Computed values

| Crystal | Space group | System | measured | Functional | Computed band gap [eV] |
|---|---|---|---|---|---|
| Mg2Cd3ZnO6 | C2/m | start: HSE06 | - | GW (G₀W₀@HSE06) | 2.99 |
| MgZnNF | I41md | - | - | HSE06 | 2.18 |
| CuNbF8 | C2/m | - | - | r²SCAN+rVV10 | 1.96 |
| Ca4HfO6 | R-3c | - | - | HSE06 | 5.41 |
| rhombohedral MoB₆O₁₂ | R3̄, rhombohedral | - | - | HSE06 | 3.88 |
| zinc-blende GaAs | F-43m | - | band gap 1.42 eV (300 K, bulk) | HSE06 | 1.28 |
| monoclinic AgCaBaIO₆ | Cm, monoclinic | - | - | HSE06 | 3.72 |
| tetragonal Y₂NF₃ | I4̄2d, tetragonal | - | - | HSE06 | 4.63 |
| monoclinic rubidium titanium oxide RbTi₅O₈ | C2/m, monoclinic | - | - | r2SCAN | 0.20 |
| triple perovskite barium nickel niobate | - | - | - | r2SCAN | 2.89 |
| hexagonal thorium cobalt hydride ThCoH₂ | P6₃/mmc, hexagonal | - | - | r2SCAN | 0.00 |
| rhombohedral MgTlLiNaSbSe₄ | R3m, rhombohedral | - | - | HSE06 | 1.01 |
| YB3C3 | Pm-3n | - | - | HSE06 | 1.02 |
| tetragonal Ti₃SrSiN₂ | P4/nmm, tetragonal | - | - | r2SCAN | 0.00 |
| monoclinic Mo₂SiSe₄S₂ | P2₁/c, monoclinic | - | - | G0W0 with spin-orbit coupling | 1.43 |
| trigonal Y₂O₂Te (yttrium oxytelluride) | P3̄m1, trigonal | - | - | DD-r²SCANH with spin-orbit coupling | 1.62 |
| Na2AuAs | Cmcm | - | - | DD-r²SCANH with spin-orbit coupling | 0.62 |
| monoclinic PaTh₇Ba₂₄SbS₅₅ | Cm, monoclinic | - | - | HSE06 | 1.69 |
| tetragonal Al₆MgSiAs₈ | P4̄2m, tetragonal | - | - | HSE06 | 2.03 |
| MgZnSe2 | Pmn21 | - | - | HSE06 | 2.98 |
| GaCrRh2O6 | C2/c | - | - | HSE06 | 3.15 |
| triclinic manganese gallium oxide MnGa₃O₆ | P1̄, triclinic | - | - | HSE06 | 3.09 |
| monoclinic lutetium tungsten oxide Lu₂WO₆ | P2/c, monoclinic | no spin | - | HSE06 | 4.81 |
| orthorhombic BiO₂ (bismuth dioxide) | Pna2₁, orthorhombic | - | BiO2 (C2/c): optical gap 2.0 eV (at an unstated temperature) | HSE06 | 2.26 |